DFT results

ordered Mg0.25Cd0.75O (space group No. 65), P2/m-type ordering | SevenNet-0 (machine-learned potential) | energy relative to the Cmmm ordering: 0.000 meV per atom
MnNi3 (space group I4/mmm) | r2SCAN | heat of formation: -0.2 eV per atom
Ba2CuAgSb2 (space group No. 187), uniaxially strained by -1% along [11-20] | PBEsol | strain-induced change in total energy: 0.808 meV per atom | uniaxial stress (tension positive): -0.869 GPa
tetragonal ZrO2, under +0.75% shear between [100] and [001] | TASK (remark: doubtful) | directionally averaged hole effective mass (harmonic mean): 1.572 m_e
NpCo2 (space group No. 227), under biaxial strain of +2.25% in the (001) plane | PBEsol | DOS near E_F (about ±0.2 eV): 1.967 states/eV per atom | spin polarization ratio near the Fermi energy: 58.35 % | largest local spin magnetic moment μ_spin: 2.646 μ_B | strain-induced change in total energy: -23.40 meV per atom | ⟨σ_∥⟩ (tension positive): 4.077 GPa [expt.: unstrained NpCo2 (Fd-3m): ordered moment 0.5 μB (powder, for Np, 5 K, polarized neutron diffraction at 60 kOe)]
Ag3AsS4 (space group No. 121) | PET-OMAD-S (machine-learned potential) | mean atomic volume: 22 Å^3/atom [expt.: Ag3AsS4 (Pmn21): volume 22.33 Å³/atom (diffraction)]
BaCu2S2 (space group I4/mmm), -1.5% uniaxial strain along [110] | PET-MAD-S 1.6 (machine-learned potential) | strain-induced change in total energy: 0.946 meV per atom | uniaxial stress (tension positive): -1.101 GPa
C12H10CuN12 (space group P-1) | PBE0-1/3 | calculated band gap: 5.7 eV
Mg3TiRh4 (space group No. 123), uniaxially strained by +2.4% along [001] | r2SCAN | average strain perpendicular to the loading direction: -0.706 %
La3Au2 (space group No. 127) | PBEsol (remark: without LO-TO splitting) | highest phonon wavenumber at q = 0 (without LO–TO splitting): 111 cm^-1
TaFe6Cd (space group No. 123) | LAK | magnetic moment per atom: 1.6 μ_B/atom
Rb2NaFeBr6 (space group No. 71), magnetic ordering: UUD | PBEsol | mean distance to the closest neighbouring atom: 2.808 angstrom
IrAlO4 (space group No. 65) | RPA@r²SCAN | energy relative to the I41md ordering: 43.91 meV per atom
rocksalt ZnO, uniaxially strained by -0.5% along [111] | PET-MAD-S 1.6 (machine-learned potential) | strain-induced change in total energy: 0.182 meV per atom | uniaxial stress (tension positive): -1.207 GPa
C15H7Cl2N4O2 (space group P21/c) | HSE06+D3(BJ) (remark: doubtful: the cell isn't fully relaxed) | calculated E_g (direct): 0.815 eV | directionally averaged hole effective mass (harmonic mean): 1.993 m_e
CeGa (space group No. 63), under biaxial strain of +2% in the (001) plane, other dimensions fixed | rMS-RPBEl | DOS near E_F (about ±0.2 eV): 1.877 states/eV per atom | mean Fermi speed: 1.082 10⁵ m/s | spin polarization ratio near the Fermi energy: 68.68 % | largest local spin magnetic moment μ_spin: 0.846 μ_B
Y2CuAgSe4 (space group No. 6), under biaxial strain of +2.4% in the (001) plane, other dimensions fixed | r2SCAN | mean distance to the closest neighbouring atom: 2.619 angstrom | shortest bond length from Ag to its first coordination sphere: 2.617 angstrom | distance from Ag to its farthest first-shell neighbor: 2.724 angstrom
Rb3CrH6 (space group No. 225) | r2SCAN | bulk modulus: 23 GPa
Pd3AuIn5Sn3 (space group Cm), on the lattice of Cu3AuIn5Sn3 | HSE03 | calculated band gap: 0.0 eV
XeF4 (space group No. 87) | r²SCAN+D3(BJ) | calculated band gap: 3.8 eV
ordered C2Se0.5S2.5 (space group No. 7), 2 GPa | SOGGA11-X | calculated band gap: 3.1 eV
Mg4ZrAg5 (space group No. 123), under biaxial strain of -0.5% in the (110) plane | SevenNet-0 (machine-learned potential) | mean atomic volume: 19 Å^3/atom
NiTa2Ge2 (space group No. 12) | r2SCAN | mean atomic volume: 15 Å^3/atom
NiCr2SnO6 (space group R3), +0.75% biaxial strain in the (11-20) plane | r2SCAN | magnetic moment per atom: 0.4 μ_B/atom